Calculated properties

B3LYP gives AlBi₅O₂₁Si₅Ti (P1, triclinic) a calculated band gap of 4.5 eV.

hybrid DFT (HSE06) predicts that BeIn₂Li₂Mg₃Te₈ (P4̄, tetragonal) has a calculated band gap of 2.6 eV.

DFT (r2SCAN) predicts that Co₄CsGe₂P₂Th (P4/mmm, tetragonal) has a calculated band gap of 0.0 eV.

HSE06+D3 gives Cs₃CuLi₂Te₃ (Cmme, orthorhombic) a calculated band gap of 2.2 eV.

hybrid DFT (HSE06) gives F₂ORb₆Se (R3̄, rhombohedral) a calculated band gap of 2.0 eV.

DD-r2SCANH with spin-orbit coupling gives BaO₆PaTa (P312, trigonal) a calculated band gap of 6.2 eV.

hybrid DFT (HSE06) gives BBiCK₂O₆ (R3̄m, rhombohedral) a calculated band gap of 4.5 eV.

DFT (r2SCAN) predicts that Mg3NiTi4N8 (P-4m2) has a calculated band gap of 0.3 eV.

r2SCAN+D4 gives CLu₂Y (P6₃mc, hexagonal) a calculated band gap of 0.0 eV.

DFT (r2SCAN) gives bismuth scandate (BiScO₃) (Pca2₁, orthorhombic) a calculated band gap of 3.4 eV.

DFT (r2SCAN) predicts that diiron arsenide (Fe₂As) (Amm2, orthorhombic) has a calculated band gap of 0.0 eV. Experimentally, Fe2As (P4/nmm) has a band gap of 0 eV (metallic, no gap).

hybrid DFT (HSE06) gives potassium bismuthate (KBiO₃) (Pn3̄, cubic) a calculated band gap of 2.2 eV. When KBiO3 (phase not stated) is measured, the band gap is 2.04 eV.

r2SCAN+U gives CuNdO₃ (R3̄c, rhombohedral) (remark: 4f levels left out) a calculated band gap of 0.8 eV.

DFT (r2SCAN) predicts that Ti2MnCo (Fm-3m) has a calculated band gap of 0.0 eV.

r2SCANh gives La₃Mo₆O₂₄Pb (P1, triclinic) a calculated band gap of 2.1 eV.

r2SCAN0 gives BaBr₆Ca₂ (P3̄1m, trigonal) a calculated band gap of 7.0 eV.